DFT results

1. zinc aluminum hafnium oxide (ZnAl₂HfO₆) (R3): hybrid DFT (HSE06) theoretical smallest direct gap 6.203 eV
2. LiGaSTe (I2₁2₁2₁): r²SCAN+D3(BJ)-ATM formation energy -0.96 eV per atom
3. Sr-Ca-Zn compound SrCaZn (P4/nmm): DFT (r2SCAN) (remark: without LO-TO splitting) highest zone-center phonon frequency 210 cm⁻¹
4. ordered LiIn₀.₅Al₀.₅Se₁.₅S₀.₅ (Cm): DFT (r2SCAN) (remark: doubtful) hole mass (harmonic mean over directions) 0.989 m_e
5. CdI2-type hafnium(IV) selenide, at 3 GPa: r²SCAN0 theoretical band gap 1.61 eV [experimental value: HfSe2 (P-3m1) at ambient pressure: band gap = 1.24 eV (300 K, transmittance and thermoreflectance)]
6. Au-Ag-Cu compound Au₂AgCu (Immm): DFT-PBEsol (remark: without LO-TO splitting) highest zone-center phonon frequency 186 cm⁻¹
7. AlGaSSe₂ (Cc): r²SCAN+D4 theoretical band gap 2.48 eV
8. HfSeTe (P3m1), +3% biaxial strain in the (0001) plane, other dimensions held: SCAN+rVV10 theoretical band gap 0.35 eV
9. titanium(IV) telluride (P6₃mc): HSE06+D3(BJ) volume 24.9 Å³ per atom [experimental value: TiTe2 (P-3m1): volume = 26.76 Å³/atom (diffraction)]
10. manganese indium germanide (Mn₂InGe) (I4mm): DFT-PBEsol formation energy 0.00 eV per atom
11. Zr₃Ge₃Ta₂C₂ (Fmmm): OFR2 density of states within about 0.4 eV of the Fermi level 0.730 states/eV per atom
12. HfPtS₂Se₂ (Cm): rev-vdW-DF2 (remark: doubtful: the cells may differ in a second way, such as a distortion that only some of them made, so their differences needn't come from the stated change) mean electron effective mass 0.52 electron masses
13. magnesium palladium telluride (MgPdTe) (F4̄3m): r²SCAN-L volume 21.6 Å³ per atom
14. scandium lutetium aluminum oxide (Sc₂LuAlO₆) (R3̄): DFT-PBEsol (remark: without LO-TO splitting) highest zone-center phonon frequency 659 cm⁻¹
15. Mg₄As₂O (I4/mmm): MS-PBEl (remark: doubtful) hole mass (harmonic mean over directions) 0.371 m_e
16. SrAlInSnO₆ (R3): MACE-MPA-0+D3(BJ) (machine-learned potential) bulk modulus 102 GPa